Computed values

4H-germanium was studied in r²SCAN, where its mean atomic volume equals 22.8 Å³/atom. In the lab, Ge (Fd-3m) shows a volume of 22.64 Å³/atom (298 K, diffraction). ordered W0.25Mo0.75S1.75Te0.25 (#156) (+1% equibiaxial strain in (0001)) was studied in PBE+D3(BJ), where its mean atomic volume equals 18.4 Å³/atom. Within GGA-PBEsol, kyawthuite (bismuth antimonate) is found to have a mean atomic volume of 13.1 Å³/atom. In the lab, it shows a volume of 12.86 Å³/atom (293 K, diffraction). Within LDA, SnGe2SeTe2 (P3m1) is found to have a mean atomic volume of 25.7 Å³/atom. Within PET-OMat-S (machine-learned potential), Li2Co3NbO8 (#186) (+2.4% uniaxial deformation along [11-20]) is found to have a mean atomic volume of 9.7 Å³/atom. Within PET-MAD-S 1.6 (machine-learned potential), Cu2PF (#166) is found to have a mean atomic volume of 12.4 Å³/atom. Within PET-MAD-S 1.6 (machine-learned potential), hexagonal antiperovskite NaBa3N is found to have a mean atomic volume of 42.3 Å³/atom. marcasite-type ruthenium diantimonide (+1% equibiaxial strain in (001)) was studied in GGA-PBEsol, where its mean atomic volume equals 21.3 Å³/atom. Measurements on unstrained RuSb2 (Pnnm) find a volume of 21.05 Å³/atom (diffraction). ZrNiGe2 (#31) (+0.5% equibiaxial strain in (001)) was studied in PET-OMAD-S (machine-learned potential), where its mean atomic volume equals 15.9 Å³/atom. Within GGA-PBEsol, ordered CuIn0.5Al0.5O2 (#10) is found to have a mean atomic volume of 11.7 Å³/atom. ScCu2GaO4 (#164) (-0.8% uniaxial deformation along [0001]) was studied in GGA-PBEsol, where its mean atomic volume equals 11.8 Å³/atom. wurtzite cadmium selenide (#186) (+1.5% uniaxial deformation along [11-20]) was studied in MACE-MPA-0+D3(BJ) (machine-learned potential), where its mean atomic volume equals 29.1 Å³/atom. When unstrained CdSe (P63mc) is measured, the volume is 28.05 Å³/atom (diffraction). half-Heusler MnPtSn (F-43m) (+2% biaxial strain in the (111) plane) was studied in GGA-PBEsol, where its mean atomic volume equals 19.4 Å³/atom. In the lab, unstrained MnPtSn (F-43m) shows a volume of 20.47 Å³/atom (diffraction). alpha-PbO2-type titanium dioxide was studied in Buckingham (force field), where its mean atomic volume equals 10.0 Å³/atom. As measured, TiO2 (P42/mnm) has a volume of 10.39 Å³/atom (300 K, diffraction). Within GGA-PBEsol, CuInC2O6 (R-3) is found to have a mean atomic volume of 10.3 Å³/atom. Within SevenNet-l3i5+D3(BJ) (machine-learned potential), ordered SrHf0.5Ti0.5O3 (#123) is found to have a mean atomic volume of 13.0 Å³/atom. Within Stillinger-Weber (force field), ordered Cd0.2Hg0.8Te (#119) is found to have a mean atomic volume of 33.8 Å³/atom. HfSSe (#156) was studied in LDA, where its mean atomic volume equals 22.0 Å³/atom. Within PET-OMat-S (machine-learned potential), NiCu (#187) (-2% equibiaxial strain in (0001)) is found to have a mean atomic volume of 10.9 Å³/atom. Within CHGNet 0.3.0 (machine-learned potential), yavapaiite-type BaGeP2O8 is found to have a mean atomic volume of 13.6 Å³/atom. Experimentally, it has a volume of 12.95 Å³/atom (293 K, diffraction). Al4TiC4 (#164) (+1% uniaxial deformation along [1-100]) was studied in PET-OMat-S (machine-learned potential), where its mean atomic volume equals 11.3 Å³/atom. Within r²SCAN, Te (tellurium) (#221) (at 4 gigapascals) is found to have a mean atomic volume of 30.5 Å³/atom. When Te (P3221) at ambient pressure is measured, the volume is 33.77 Å³/atom (diffraction). Within GGA-PBEsol, AlB2PAs2 (#156) is found to have a mean atomic volume of 15.8 Å³/atom. C49 zirconium disilicide was studied in GGA-PBE, where its mean atomic volume equals 16.8 Å³/atom. In the lab, it shows a volume of 16.79 Å³/atom (diffraction).